* nine-layer rhombohedral barium ruthenate, +0.8% uniaxial strain along [0001]: r²SCAN (remark: without LO-TO splitting) top zone-centre optical mode 646 cm^-1; vs experiment: unstrained BaRuO3 (9-layer polytype, R-3m): highest zone-centre phonon = 625 cm⁻¹ (single crystal, 300 K, Raman scattering)
* Rb₃Al₂GaBi₃H₃ (R3), +1% uniaxial strain along [1-100]: r²SCAN ΔE vs. the undeformed cell 0.419 meV/atom, axial stress under uniaxial loading (tensile positive) 0.476 GPa
* Rb3KTe2 (P-4m2): WC average volume per atom 48.8 Å^3/atom
* FePt₃B₂ (Fmm2), on the lattice of FeNi3B2: r²SCAN mean nearest-neighbour distance 2.112 Å, average of the 15 shortest interatomic distances from the Pt site 2.465 Å
* Hf2InAlC (P4/mmm): PET-OMAD-S (machine-learned potential) E_form -0.36 eV atom⁻¹
* MoPt₂Au₂ (P3̄m1), +2% uniaxial strain along [1-100]: r²SCAN unit cell dimension a 2.844 Å, lattice constant c 11.82 Å, ρ 17.94 g/cm³, mean nearest-neighbour distance 2.741 Å, shortest bond length from Au to its first coordination sphere 2.776 Å, maximum distance from Au to its first-shell neighbors 3.031 Å
* In₃Au₄Sn (Im3̄m): PET-OMat-S (machine-learned potential) E_form -0.10 eV atom⁻¹
* InGaAl2P4 (P-42m), +1.6% uniaxial strain along [001]: r²SCAN theoretical bandgap energy 1.80 eV
* Mg2Zn2CdO5 (Cm): r²SCAN E_form -2.01 eV atom⁻¹
* TaNbC (Fmmm): MS1 electronic density of states near the Fermi level (within about 0.2 eV) 0.442 states/eV per atom
* ZnSiN₂ (zinc silicon nitride) (P3m1): DD-PBE0 theoretical bandgap energy 2.12 eV
* Li₂HgBr₂I₂ (P1): HSE06 (remark: without LO-TO splitting) top zone-centre optical mode 331 cm^-1
* IrGe₂ (P6/mmm): HSE06 lowest zone-centre optic mode frequency (negative when imaginary) -110.3 cm^-1
* Zr₂PtS₂Se₄ (P3m1): GAM (remark: doubtful: it includes the strain energy of another functional's geometry) E_form -0.65 eV atom⁻¹
* Ti₂TaBi (P4/mmm): HSE06 theoretical bandgap energy 0.00 eV
* Cd2BN2Cl (C2/c): PBEsol average electron effective mass 0.40 m_0
* Y₂GeO₅ (yttrium oxyorthogermanate) (Cmc2₁): r²SCAN ρ 5.127 g/cm³, mean nearest-neighbour distance 1.964 Å, unit cell dimension a 14.86 Å, lattice constant b 5.471 Å, lattice constant c 5.266 Å, average of the 6 shortest interatomic distances from the Y site 2.288 Å; vs experiment: Y2GeO5 (phase not stated): density = 4.83 g/cm³
* Nb2GeC MAX phase (P63/mmc): MS-PBEl E_form -0.59 eV atom⁻¹
* LiRhO₂ (R3m): HSE06 theoretical minimum direct band gap 3.187 eV
* rutile SnO2 (P42/mnm), -3% biaxial strain in the (110) plane, other dimensions held: rigid-ion Morse (force field) ΔE vs. the undeformed cell 41.25 meV/atom, mean in-plane stress σ_∥ (positive = tensile) -19.92 GPa
* Ag₂In₃ (P3̄m1): RPA@r2SCAN E_form 0.02 eV atom⁻¹
* Zr₂TiMnAl₃ (P6mm): r²SCAN (remark: doubtful) ρ 4.920 g/cm³, mean nearest-neighbour distance 2.697 Å, unit cell dimension a 5.250 Å, lattice constant c 5.177 Å, average distance between Zr and its 15 nearest neighbours 3.119 Å
* TaSi₅C₆ (P3m1): PBEsol electronic density of states near the Fermi level (within about 0.4 eV) 0.214 states/eV per atom
* pyrochlore Lu₂V₂O₇, -2.4% uniaxial strain along [110]: PBEsol electronic density of states near the Fermi level (within about 0.4 eV) 0.473 states/eV per atom, spin polarisation near the Fermi level 97.54 %, maximum local spin moment 0.898 Bohr magnetons, ΔE vs. the undeformed cell 4.667 meV/atom, axial stress under uniaxial loading (tensile positive) -5.917 GPa; vs experiment: unstrained Lu2V2O7 (Fd-3m): ordered moment = 0.97 μB (powder, for V, 5 K, SQUID saturation moment per V)
* Fr3HF2 (P-3m1): PBEsol average high-frequency dielectric constant 2.946, long-wavelength refractive index n_∞ averaged over polarisation directions 1.716, birefringence Δn (n_e − n_o) 0.005
* Zr4AlGa (I422): LDA electronic density of states near the Fermi level (within about 0.2 eV) 1.113 states/eV per atom
* YPt₅Al₂ (I4/mmm): LDA+U+SOC electronic density of states near the Fermi level (within about 0.2 eV) 0.224 states/eV per atom
* ordered Ru₂ZnSn₀.₅Ge₀.₅ (P4/mmm): r2SCAN+D3(BJ)-ATM average volume per atom 14.0 Å^3/atom
* Rb₂TeS₂ (Cmc2₁), +1% biaxial strain in the (001) plane: r²SCAN unit cell dimension a 7.798 Å, lattice constant b 10.91 Å, lattice constant c 7.869 Å, ρ 3.599 g/cm³, mean nearest-neighbour distance 2.830 Å, shortest bond length from Rb to its first coordination sphere 3.435 Å
* CsCdTlF₄ (I4mm), on the lattice of CsMgTlF4: r²SCAN (remark: without LO-TO splitting) top zone-centre optical mode 623 cm^-1
* LiBiF₆ (lithium hexafluorobismuthate) (P312): GW (G₀W₀@r2SCAN) theoretical minimum direct band gap 6.768 eV
* L12 ZrRh₃ (Pm3̄m): HSE06 (remark: without LO-TO splitting) top zone-centre optical mode 220 cm^-1